Simulation summary

## NiWO4 [P2/c], +2% biaxial strain in the (001) plane
r2SCAN+rVV10 results
remark: not the ground state
atomic volume: 10.8 Å3/atom
measured: unstrained NiWO4 (P2/c): volume 10.65 Å³/atom (diffraction)

## trigonal MgCd2SeTe2 [P3m1]
LDA results
atomic volume: 30.6 Å3/atom